TlH3Br4 (R-3c) was studied in r2SCAN+rVV10, where its volume equals 24 Å3/atom.
La3Ag3Al2 (Cmcm) was studied in DFT (r2SCAN), where its volume equals 25 Å3/atom.
Within DFT (r2SCAN), Zr5N6 (Cmcm) is found to have a volume of 12 Å3/atom.
V2WO7 (P21/c) was studied in r2SCAN+U+rVV10, where its volume equals 10 Å3/atom.
Ba4CoS5 (Pca2_1) was studied in DFT (r2SCAN), where its volume equals 30 Å3/atom.
SrO (P4/nmm) was studied in DFT (r2SCAN), where its volume equals 17 Å3/atom. Experiment gives SrO (Fm-3m) a volume of 14.99 Å³/atom (diffraction).
Within DFT (r2SCAN), Nb5N4 (Cm) is found to have a volume of 12 Å3/atom.
Within r2SCAN+rVV10, NbAl2C3 (P-3m1) is found to have a volume of 11 Å3/atom.